Simulation summary

* CaAlGeN3 (space group Cc): r²SCAN+rVV10 shear elastic modulus 84 GPa, Young modulus 216 GPa
* Zn10Si9P16Te4 (space group I-4): r²SCANh computed smallest direct band-gap energy Eg,dir 1.85 eV, computed Eg (with SOC) 1.74 eV, crystallographic density Dx 3.99 g/cc, energy above the lowest-energy combination of other phases 37 meV atom⁻¹
* InS (space group Cmce): HSE06 hybrid DFT computed smallest direct band-gap energy Eg,dir 1.98 eV; vs observed: InS (β, orthorhombic): smallest direct gap = 2.58 eV
* wurtzite BeS: a fit to the RPA's screening (on r²SCAN's bands) screening wave vector 1.33 Å⁻¹
* Sr2RuC18H18Br6 (space group P-1): r²SCAN+rVV10 compression modulus 41 GPa
* L10 FeNi (space group P4/mmm): OFR2 average volume per atom 11 A^3/atom; vs observed: volume = 11.49 Å³/atom (diffraction)
* Te2Se (space group C2), temperature: 300: r²SCAN+rVV10 c-axis phonon thermal conductivity κph at T = 300 K (Boltzmann transport equation, r²SCAN meta-GGA) 2.86 W/(m·K)
* Y2Mo3O12 (space group C2/c), temperature: 300: HSE06 hybrid DFT four-phonon scattering rate normalized to the total rate for heat-carrying phonons at 300 K (BTE at the HSE06 level) 7.6 %, phonon mean-free-path at a normalised accumulated thermal conductivity of 0.5 at 300 K (Peierls–Boltzmann equation, HSE06) 12.9 nm
* AgSi2BP4 (space group I-42m): HSE06+D3 formation energy from the elements -0.2 eV/atom
* Ba4InSnSb2O12 (space group R-3m): DFT (PBEsol) crystallographic density Dx 7.04 g/cc, energy above the lowest-energy combination of other phases 5 meV atom⁻¹, Fermi-level density of states 0.05 per eV per atom
* MoO3 (space group Pmc21): r2SCAN meta-GGA shear elastic modulus 39.6 GPa, Young modulus 83.8 GPa
* VOF (space group Pnma), temperature: 300: Boltzmann equation in the hybrid HSE06 (remark: without scattering by spins) average lattice thermal conductivity at 300 K from the Boltzmann transport equation (HSE06) 20.35 W/(m·K), smallest eigenvalue of the HSE06 κl tensor at 300 K 13.25 W/(m·K), κ_lat anisotropy (most conductive over least conductive direction) at T = 300 K in HSE06 2.5
* Sc3B4O (space group R-3m), (01-15) surface: r2SCAN meta-GGA surface formation energy 2.4 J m⁻²
* ilmenite-type LiTaO3: r²SCAN+U crystallographic density Dx 7.01 g/cc; vs observed: LiTaO3 (R3c): density = 7.35 g/cm³ (powder, 293 K)
* Mg3SbAs (space group P3m1), temperature: 600, bands: hse06, carriers: electrons, doping: 19: AMSET without the carriers' screening of phonons (r²SCAN's bands fitted to HSE06's, with spin-orbit coupling) S (AMSET, ne = 10¹⁹ cm⁻³, T = 600 K) -376 μV K⁻¹, maximum n-type power factor at 600 K (AMSET) 29.9 μW/(cm K²), peak n-type thermoelectric power factor S²σ at 600 K along the most favorable axis, from AMSET 35.9 μW/(cm K²), AMSET peak σS² along the most favourable axis divided by σS² along the least favourable axis at equal n-type doping and 600 K 2.1, maximum n-type thermoelectric figure of merit at 600 K for an assumed κL 0.92
* NaBiTeSe (space group R3m), temperature: 300: Boltzmann equation in r²SCAN+rVV10 orientation-averaged phonon thermal conductivity at 300 K from r²SCAN Boltzmann transport calculations 1.30 W/(m·K), minimum principal component of κph(300 K) from the BTE at the r²SCAN level 0.82 W/(m·K), max/min LTC anisotropy at 300 K (DFT-r2SCAN + BTE) 1.86, mean ratio of phonon line width to phonon frequency at 300 K (DFT-BTE, r2SCAN) 5.15 %, relative coherence contribution to the lattice thermal conductivity at 300 K (BTE, r2SCAN) 12.23 %
* orthorhombic CaVO3 (space group Pnma): r²SCAN+U shear elastic modulus 100 GPa, Young modulus 255 GPa
* CdAu2SnS4 (space group P-42c): HSE06 hybrid DFT computed Eg 2.3 eV
* La8As2O8Se (space group C2/m): Meep, on r²SCAN+rVV10 with the gap of HSE06 wire-grid polarisation extinction ratio for 193 nm light 34.9 dB, 193 nm transmittance as a wire-grid polarizer 28 %
* Li3La2BiTe2O12 (space group I4122), temperature: 300: r2SCAN meta-GGA c-axis phonon thermal conductivity κph at T = 300 K (Boltzmann transport equation, r²SCAN meta-GGA) 1.24 W/(m·K)
* ZnB2O4 (space group I-4), (123) surface: r2SCAN meta-GGA (remark: may be polar) surface formation energy 1.2 J m⁻²
* ordered Hf0.5Ti0.5Ta0.5Nb1.5O4N2(311) surface (space group P21): r2SCAN meta-GGA surface formation energy 1.4 J m⁻²
* MgMnNi4SnGe (space group F-43m): r2SCAN meta-GGA crystallographic density Dx 8.01 g/cc, energy above the lowest-energy combination of other phases 65 meV atom⁻¹, energy of cohesion 4.06 eV/atom, Fermi-level density of states 0.43 per eV per atom
* V2Mn5Co2Al3 (space group P-3m1): r2SCAN meta-GGA formation energy from the elements -0.3 eV/atom
* CuAuInGaTe4 (space group I-4): HSE06 hybrid DFT formation energy from the elements -0.4 eV/atom
* Cs2WO4 (space group C2/m): r2SCAN meta-GGA magnetic moment 0.0 Bohr magnetons per atom
* ordered Rb0.75K0.25Te (space group Pbam): r²SCAN+rVV10 computed Kane energy at the minimum direct band gap 0.00 eV
* KYCd2Te4 (space group P-3m1), (01-12) surface: r²SCAN+rVV10 surface formation energy 0.4 J m⁻²
* LiNdO2 (space group P21/c): r2SCAN meta-GGA average volume per atom 12 A^3/atom
* W12O32N (space group Amm2), wavelength: 555, thickness: 200: r2SCAN meta-GGA redness (a*) 12, b* (yellowness/blueness) -12, CIELAB chroma 17, flat-surface solar absorptance 63 %, visible light transmission (VLT) at 200 nm film thickness 25 %, hyperbolic bandwidth 0.26 eV
* Ta (space group Im-3m): the Boltzmann equation for a metal (on r²SCAN's electron-phonon coupling, with PBEsol's spin-orbit correction) r2SCAN electron mean free path at 300 K, including any spin-orbit correction 3.2 nm, intrinsic (phonon-limited) resistivity ρ at 300 K 14.95 uOhm cm, r2SCAN resistivity of a square wire of width 8 nm at 300 K, including any spin-orbit correction 20.6 uOhm cm, electron Drude lifetime τD at T = 300 K from r2SCAN, with spin–orbit correction if any 4.3 fs, r2SCAN electrical resistivity anisotropy ratio (max/min, including any SOC correction) 1.00, lowest principal value of ρe-ph at 300 K from r2SCAN with any correction for spin-orbit interaction 14.95 uOhm cm; vs observed: resistivity = 12.4 μΩ cm (bulk)
* Cs2Au2Cd (space group Immm): r²SCAN+rVV10 formation energy from the elements -0.2 eV/atom